DFT results

HSE06 gives the cesium iridium fluoride CsIrF6 in R-3, #148 a theoretical band gap of 1.98 eV. HSE06 with spin-orbit coupling where it matters gives CaO6Si2Zn clinopyroxene (carriers: electrons) a mean electron effective mass of 0.42 electron masses. r²SCAN predicts that intermetallic Li6BaAu in R-3m, #166 has a net magnetic moment of 0.09 μB per atom. r²SCAN predicts that the hafnium ruthenium boride Hf3RuB4 in Pmmm, #47 has a density of 12.08 g/cm³, an energy above competing phases of 48 meV/atom, a cohesive energy of 7.24 eV/atom and a states at Fermi level of 0.25 per eV per atom. PBEsol gives intermetallic Li3IrPd2 in P-6m2, #187 a net magnetic moment of 0.00 μB per atom. the Bethe-Salpeter equation (on r2SCAN's bands, from G0W0's gap) gives ZnMoO4 in P2/c (gap: G0W0) a theoretical photon energy of the first bright exciton (counted from G0W0's gap) of 3.22 eV. r2SCAN+U predicts that CrFLi3O3 in Pm-3m, #221 has a density of 3.85 g/cm³, an energy above competing phases of 138 meV/atom and a states at Fermi level of 0.38 per eV per atom. r²SCAN predicts that intermetallic ScIr2 in I-42d, #122 has a volume of 16.6 Å³ per atom. In experiments on ScIr2 (Fd-3m), the volume is 16.53 Å³/atom (diffraction).